YGe3 in Cmcm, at 4 GPa; hybrid DFT (HSE06); volume per atom: 19.6 Å³ per atom
Ba2UP2O10 in C2/m, +2.25% biaxial strain in the (100) plane; hybrid DFT (HSE06); volume per atom: 16.4 Å³ per atom; vs experimental value: unstrained Ba2UP2O10 (C2/m): volume = 15.35 Å³/atom (293 K, diffraction)
NbC in P63/mmc; PET-MAD-S 1.6 (machine-learned potential); volume per atom: 11.3 Å³ per atom; vs experimental value: NbC (Fm-3m): volume = 11.16 Å³/atom (diffraction)
SeOH2 in Pca21; rev-vdW-DF2; volume per atom: 12.2 Å³ per atom
CHN5O3 in Cc; r2SCAN+rVV10; volume per atom: 10.6 Å³ per atom; vs experimental value: volume = 11.22 Å³/atom (173 K, diffraction)
BaMgSeSO8 in R3; hybrid DFT (HSE06); volume per atom: 13.5 Å³ per atom
Ag9Al5Ga in R3; DFT (r2SCAN); volume per atom: 18.0 Å³ per atom
Cl in Cmce, at 3 GPa; r2SCAN+D3(BJ); volume per atom: 22.1 Å³ per atom; vs experimental value: Cl (Cmce) at ambient pressure: volume = 27.89 Å³/atom (55 K, diffraction)
CaAg2SnSe4 in I-42m; DFT (LDA); volume per atom: 27.9 Å³ per atom
CdPbHg4Se2Te4 in C2; DFT (r2SCAN); volume per atom: 32.4 Å³ per atom
Zr5Se4 in I4/m; HISS; volume per atom: 21.9 Å³ per atom
Ni2CuSn in Fm-3m, +2% uniaxial strain along [110]; r2SCAN+SOC; volume per atom: 13.0 Å³ per atom; vs experimental value: unstrained Ni2CuSn (Fm-3m): volume = 13.05 Å³/atom (diffraction)
Y3ScS4 in Pm-3m; DFT (PBEsol); volume per atom: 19.6 Å³ per atom
CoNiP in P4/nmm; MACE-MPA-0 (machine-learned potential); volume per atom: 10.9 Å³ per atom
Cr2MoVN4 in P-6m2, -0.75% biaxial strain in the (0001) plane; MACE-MPA-0 (machine-learned potential); volume per atom: 8.9 Å³ per atom
Co3Si in P63/mmc, +1.5% uniaxial strain along [1-100]; GFN1-xTB (tight binding); volume per atom: 10.5 Å³ per atom
Chevrel-phase Mo3Te4, +2% uniaxial strain along [0001]; r2SCAN+D3(BJ)-ATM; volume per atom: 25.8 Å³ per atom; vs experimental value: unstrained Mo3Te4 (R-3): volume = 24.94 Å³/atom (293 K, diffraction)
ScNb3C2P2 in P3m1, +1% uniaxial strain along [1-100]; DFT (r2SCAN); volume per atom: 14.0 Å³ per atom
NbW7 in P4/mmm, at 8 GPa; GFN1-xTB (tight binding); volume per atom: 16.3 Å³ per atom
NiCuAl2 in Imm2; DFT (r2SCAN); volume per atom: 12.7 Å³ per atom
V5Se2S2 in C2/m, +3.6% biaxial strain in the (001) plane; hybrid DFT (HSE06); volume per atom: 15.1 Å³ per atom
TiAl2 in I41/amd, at 15 GPa; SOGGA; volume per atom: 14.0 Å³ per atom; vs experimental value: TiAl2 (Cmmm) at ambient pressure: volume = 16.09 Å³/atom (diffraction)
rutile MnO2, -0.75% biaxial strain in the (001) plane; MACE-MPA-0 (machine-learned potential); volume per atom: 9.7 Å³ per atom; vs experimental value: unstrained MnO2 (P42/mnm): volume = 9.26 Å³/atom (diffraction)
Ti5Nb4Ir in P4/mmm; PET-OMAD-S (machine-learned potential); volume per atom: 16.2 Å³ per atom